Calculated properties

Zn2TiTe4 [I-42m] was studied in LDA, where its volume equals 29 Å³/atom.
Within HSE06, Lu2C2N4O [C2/c] ((001)-plane biaxial strain: -1%) is found to have a volume of 11 Å³/atom.
Within SevenNet-0 (machine-learned potential), Hf2ZrTiSi4 [Pm] (uniaxial [100] strain of -3%) is found to have a volume of 17 Å³/atom.
Within r²SCAN+D3(BJ), TiMo2TaS8 [P-6m2] (uniaxial [1-100] strain of +0.8%) is found to have a volume of 19 Å³/atom.
MgPb3Se2Te2 [Cmm2] was studied in PBEsol, where its volume equals 30 Å³/atom.
Within rigid-ion Morse (force field), Ca2ZnO3 [Immm] is found to have a volume of 12 Å³/atom.
Within LDA, C3H6N2S [P21/c] is found to have a volume of 8 Å³/atom. Experiment gives it a volume of 9.55 Å³/atom (120 K, diffraction).
Within vdW-DF-C09, ZnTi2Te4 [C2/m] is found to have a volume of 24 Å³/atom.
Within r2SCAN, Ru2Cu7Al3 [I-4m2] ((001)-plane biaxial strain: +1%) is found to have a volume of 13 Å³/atom.
Within PBEsol, U2Fe3Ge [P63/mmc] is found to have a volume of 14 Å³/atom.
Within r2SCAN, Ta2V2Cr7FeMo4 [I-42m] (remark: doubtful) is found to have a volume of 14 Å³/atom.
cubic germanium telluride [Fm-3m] (external pressure of 8 GPa) was studied in r2SCAN, where its volume equals 24 Å³/atom. Measurements on GeTe (Fm-3m) at ambient pressure find a volume of 27.16 Å³/atom (diffraction).